formula, symmetry, expt., theory, bulk modulus B0 [GPa]
Ba5P4, Cmce, -, r²SCAN+rVV10, 39
Lu2RhIr, Fm-3m, -, LDA, 164
RaIn4Se7, Pmn21, -, r2SCAN, 22
Zr2OsPtSb2, P-4m2, -, r2SCAN, 154
Sn2GeRuS4, P1, -, r2SCAN, 68
CsAu2In3, R-3m, -, r2SCAN, 31
Ba2YGaO5, P21/c, -, r2SCAN, 81
V2MnFe6Al3, Immm, -, r2SCAN, 225
Na4AgAu, P4/mcc, -, r²SCAN+rVV10, 24
Ba4Ir6O19, I23, -, r2SCAN, 122
LuZr2NbO8, C2, -, r2SCAN, 161
Ti3BeB5, P-62m, -, r2SCAN, 233
RbCuHfTe3, Cmcm, -, r²SCAN+rVV10, 31
Tc2IrN, P-6m2, -, r2SCAN, 367
Zn16Zr15TiN32, Pm, -, r2SCAN, 146
LiIn2S4, Fd-3m, -, r²SCAN+rVV10, 54
Fe4O5, Cmcm, bulk modulus = 190 GPa (single-crystal and powder X-ray diffraction in neon), r²SCAN+U, 189
Tl2PdAs4Se6S2, P-1, -, r²SCAN+rVV10, 24
antifluorite Be2Si, -, -, PBEsol, 101
Sr8MnGe, R3m, -, r2SCAN, 16
Pd3SnO8, P2/m, -, r2SCAN, 115
CsCl-type indium(II) telluride, -, "bulk modulus = 90.2 GPa (8-coordinate, high-pressure phase)", r²SCAN+rVV10, 46
Ag2TaNbO6, R3, -, r2SCAN, 162
Y2WO6, P2/c, -, r2SCAN, 165
Mg5CdS6, C2/m, -, r2SCAN, 80
Ga3AlAs4, I-42m, -, r²SCAN+rVV10, 76
MgAl3SiP5, C2221, -, r²SCAN+rVV10, 88
BiSbTeSe2, R3m, "BiSbTeSe2 (alloy, R-3m): bulk modulus = 46.5 GPa (high-pressure X-ray diffraction)", r2SCAN, 22
MgBe2Se3, Cc, -, r2SCAN, 67
Ta2AlC MAX phase, P63/mmc, bulk modulus = 251 GPa (MAX phase), r2SCAN, 208
K2SnSi3O9·H2O, P21/c, -, r2SCAN, 50
K2Al4GeSiAs2, P3m1, -, r²SCAN+rVV10, 46